DFT results

## Sn₂CaBaO₆ [P4/mmm]
LDA results
formation energy: -2.52 eV atom⁻¹

## GaAlN2 [C2/m]
PET-MAD-S 1.6 (machine-learned potential) results
formation energy: -0.83 eV atom⁻¹

## MgSnP2 [I-42d]
optB86b-vdW results
remark: doubtful: it includes the strain energy of another functional's geometry
formation energy: -0.33 eV atom⁻¹

## cubic ZrPbO₃ [Pm3̄m], started as Pmmm
PBEsol results
remark: doubtful: it includes the strain energy of another functional's geometry
formation energy: -2.53 eV atom⁻¹

## SnCs₂F₆ [Fm3̄m]
PET-MAD-S 1.6+D3(BJ) (machine-learned potential) results
formation energy: -3.04 eV atom⁻¹

## Hf3GeO8 [Cmmm]
PBE results
formation energy: -2.74 eV atom⁻¹

## AlSb [Pa-3]
PET-MAD-S 1.6 (machine-learned potential) results
formation energy: -0.13 eV atom⁻¹
experiment: AlSb (cubic, F-43m): formation enthalpy = -50.2 kJ/mol (298 K)

## SnGe2Se3 [Cm]
PBE results
formation energy: -0.30 eV atom⁻¹

## BaCaH₄ [P6̄m2]
PBE+D3(BJ) results
formation energy: -0.48 eV atom⁻¹

## Al₃Co₃TaTi [R3̄m]
MACE-MPA-0 (machine-learned potential) results
formation energy: -0.22 eV atom⁻¹

## ZrAl₂SrO₆ [R32]
PBE results
remark: doubtful: it includes the strain energy of another functional's geometry
formation energy: -3.06 eV atom⁻¹

## In4Sb3N [P-43m]
PET-OMat-S (machine-learned potential) results
formation energy: 0.09 eV atom⁻¹

## Cr₂ZrN₃ [Immm]
PBE results
formation energy: -0.86 eV atom⁻¹

## monoclinic Ni₄B₃
PBEsol results
formation energy: -0.34 eV atom⁻¹
experiment: Ni4B3 (orthorhombic, Pnma): formation enthalpy = -179.1 kJ/mol (298 K)

## beta-Ge₃N₄ [P6₃/m]
LDA results
formation energy: -0.47 eV atom⁻¹
experiment: Ge3N4 (phase not stated): formation enthalpy = -15.1 kcal/mol (298 K)

## IrPtSi [F4̄3m]
MACE-MPA-0 (machine-learned potential) results
formation energy: -0.03 eV atom⁻¹

## Cu₇InO₄ [P2/m]
PBE results
remark: doubtful
formation energy: -0.43 eV atom⁻¹

## HfTi3Si8 [Amm2]
WC results
remark: doubtful: it includes the strain energy of another functional's geometry
formation energy: -0.62 eV atom⁻¹

## LaB₆ [Pm3̄m]
PBEsol results
formation energy: -0.56 eV atom⁻¹
experiment: formation enthalpy = -400.4 kJ/mol, or -0.5928 eV/atom (298 K, solution calorimetry in Pt)

## TiZnO₃ [C2/m]
LDA results
remark: doubtful: it includes the strain energy of another functional's geometry
formation energy: -2.59 eV atom⁻¹
experiment: TiZnO3 (R-3): formation enthalpy = -2.681 eV/atom (298 K)

## Al₄Ag₃Ti₇ [P4mm]
PBEsol results
remark: doubtful: it includes the strain energy of another functional's geometry
formation energy: -0.22 eV atom⁻¹

## Ni₃CoSi₄ [Pm]
r2SCAN results
remark: doubtful: it includes the strain energy of another functional's geometry
formation energy: -0.47 eV atom⁻¹

## h-ScN [P6₃/mmc]
PBEsol results
formation energy: -1.98 eV atom⁻¹
experiment: ScN (Fm-3m): formation enthalpy = -284.5 kJ/mol (single crystal, 298 K)

## Mo₂TiHfSi₈ [Pm]
PBEsol results
formation energy: -0.43 eV atom⁻¹

## InBN₂ [P6̄2m]
LDA results
formation energy: -0.33 eV atom⁻¹

## Sn₂CuPdAg₄ [Pm]
r2SCAN results
remark: doubtful: it includes the strain energy of another functional's geometry
formation energy: -0.03 eV atom⁻¹

## HfLuMg₆ [P6̄m2]
PET-OMAD-S (machine-learned potential) results
formation energy: 0.08 eV atom⁻¹

## Sn₂ZrS₆, isolated sheet
SevenNet-0 (machine-learned potential) results
formation energy: -0.77 eV atom⁻¹

## ReRu [Pm-3m]
LAK results
remark: doubtful: it includes the strain energy of another functional's geometry
formation energy: 0.47 eV atom⁻¹

## Pt₂Al₃ [R3̄m]
SevenNet-l3i5 (machine-learned potential) results
formation energy: -0.41 eV atom⁻¹
experiment: Pt2Al3 (P-3m1): formation enthalpy = -475 kJ/mol, or -0.9846 eV/atom (quoted from the de Boer and Pretorius compilations)

## MgSc2C2 [P-6m2]
PET-OMat-S (machine-learned potential) results
formation energy: 0.10 eV atom⁻¹

## tetragonal ThAs₂
vdW-DF-cx results
remark: doubtful: it includes the strain energy of another functional's geometry
formation energy: -1.08 eV atom⁻¹